Formula  Space group  Case  Method  Remark  Result  measured
trigonal Nb2TaTiN4  No. 156  neutral titanium vacancy defect (v_Ti), biaxially strained by +1.5% in the (0001) plane, cell of 32 atoms  DFT (PBEsol)  -  avg. 1NN radial relaxation around the defect (+ outward, − inward) 0.074 Å; displacement d_max of the most displaced host atom 0.082 Å  -
monoclinic ordered Sn0.25Ge0.375Si0.375  No. 6  -  DFT (r2SCAN)  -  lattice constant a 6.785 Å; lattice parameter b 4.088 Å; c-axis lattice parameter 7.085 Å  -
Ti2Ga  P63/mmc  -  PET-OMat-S (machine-learned potential)  -  E_f -0.4 eV atom⁻¹  formation enthalpy -117 kJ/mol (powder, 298 K, direct synthesis calorimetry)
alpha-germanium nitride  -  neutral oxygen interstitial defect (O_i), supercell size: 28 atoms  rSCAN  -  calculated widest gap in the density of states around EF 2.295 eV; calculated gap between the highest occupied and lowest unoccupied levels 2.295 eV  -
hexagonal boron nitride  No. 187  ultrathin sheet, N = 2 layers  DFT (PBEsol)  -  reciprocal of the direction-averaged inverse hole effective mass 1.288 mₑ  -
vacancy-ordered double perovskite Cs2PtBr6  Fm-3m  V substituting for Pt, 1 in 4  DFT (r2SCAN)  -  lattice constant a 10.79 Å; mean distance between the dopant and its 6 nearest neighbours 2.495 Å; relative change in volume per atom -0.366 %  -
orthorhombic tantalum(V) nitride (001) surface  No. 63  d_slab = 5.2 Å  DFT (PBE)  -  average nearest-neighbor distance ⟨dNN⟩ 1.942 Å; film thickness measured between the outermost atomic centers 4.187 Å; shortest interatomic contact 1.886 Å  -
antifluorite lithium selenide  -  chlorine-on-selenium substitution (Cl_Se), 1 in every 16 substituted  MS2  doubtful  total magnetization of the cell 0.099 μ_B; largest local magnetic moment (spin contribution) 0.001 μ_B  -
trigonal InGaCu2O4  No. 164  -  AM05  -  calculated widest gap in the density of states around EF 0.480 eV; calculated gap between the highest occupied and lowest unoccupied levels 0.480 eV  -
monoclinic WTeO6  No. 4  -  DFT (PBEsol)  -  volume per atom 13 Å³/atom  -
PtSn2SSe5  -  indium-on-tin substitution (In_Sn) (next to 1 S and 5 Se) in a sheet, 25% In-doped  DFT (PBE)  doubtful  work function Φ 5.8 eV  -
orthorhombic Sc2YN3 (010) surface  No. 71  d_slab = 9.4 Å  hybrid DFT (HSE06)  -  calculated minimum direct energy gap 1.200 eV  -
PbSiGe2  P3m1  neutral Pb vacancy (next to 3 Ge and 1 Si), 32-atom cell, from the pure elements  DFT (PBE)  doubtful: it includes the strain energy of another functional's geometry  E_form -0.4 eV  -
orthorhombic Nb2TaC3 (001) surface  No. 71  d_slab = 14.3 Å  DFT (PBEsol)  -  work function Φ 3.8 eV  -
rhombohedral zinc silicon nitride (11-20) surface  No. 160  d_slab = 7.6 Å  DFT (PBEsol)  -  VBM depth below vacuum 5.6 eV  -
trigonal SnGe2S3 (11-20) surface  No. 156  d_slab = 7.7 Å  LAK  -  VBM depth below vacuum 4.9 eV  -